Compound & Symmetry & Case & Functional & Remark & Result & lab value \\
\hline
TaVMoSi$_{6}$ & P2 & - & DFT-LDA & - & electronic density of states near the Fermi level (within about 0.2 eV) 0.402 states/eV per atom & - \\
CsAsCl$_{4}$ & Cmmm & - & HSE06@PBE & - & calculated bandgap 2.88 eV & - \\
Pt & Fm$\bar{3}$m & - & vdW-DF-C09 & - & volume 15.1 A^3/atom & volume = 15.08 Å³/atom (diffraction) \\
ZrSnSe$_{4}$ & P$\bar{3}$m1 & - & PBE+D3(BJ) & - & formation energy from the elements -0.85 eV/atom & - \\
Cd2Zn3O5 & R3m & - & DFT (PBEsol) & - & volume 13.5 A^3/atom & - \\
Ag$_{4}$CuPdIn$_{2}$ & Pmm2 & - & DFT (PBE) & - & B$_{0}$ 94 GPa & - \\
In$_{3}$AlP$_{4}$ & R3m & - & r2SCAN meta-GGA & doubtful: it includes the strain energy of another functional's geometry & formation energy from the elements -0.44 eV/atom & - \\
HfWTiN$_{3}$ & Imm2 & - & PET-OMat-S (machine-learned potential) & - & lowest optical phonon frequency at Γ (imaginary shown as negative) -128.0 1/cm & - \\
ScInYN$_{3}$ & C2/m & - & DFT-LDA & - & formation energy from the elements -1.43 eV/atom & - \\
V2WMoS8 & P-6m2 & - & DFT-LDA & - & electronic density of states near the Fermi level (within about 0.4 eV) 0.406 states/eV per atom; maximum local spin moment 0.005 μ_B & - \\
CoAg$_{2}$Al$_{3}$ & P3m1 & spins ferromagnetic & BLYP & - & calculated bandgap 0.00 eV & - \\
Ru$_{3}$Pt & Pm$\bar{3}$m & - & LAK & - & volume 14.5 A^3/atom & - \\